First-principles data

LiSr3RuO6 (space group R-3c) by r2SCAN -> average volume per atom 13.5 A^3/atom
BaCdS2 (space group Pnma) by r2SCAN -> average volume per atom 27.3 A^3/atom [measured: volume 26.38 Å³/atom (diffraction)]
Cu2HgSnTe2S2 (space group C2) by r2SCAN -> average volume per atom 25.5 A^3/atom
ZrFeP (space group Pnma) by PBEsol -> average volume per atom 13.6 A^3/atom
thiourea (CH4N2S) (space group Pnma) by r2SCAN+rVV10 -> average volume per atom 10.4 A^3/atom [measured: volume 11.27 Å³/atom (diffraction)]
BiIrO4 (space group P2_1/c) by r2SCAN -> average volume per atom 12.7 A^3/atom
barium metal-I, spin-paired calculation by r2SCAN -> average volume per atom 65.0 A^3/atom [measured: Ba (Im-3m): volume 62.50 Å³/atom (5 K, diffraction)]
Al2SbAs (space group P-4m2) by r2SCAN+rVV10 -> average volume per atom 25.8 A^3/atom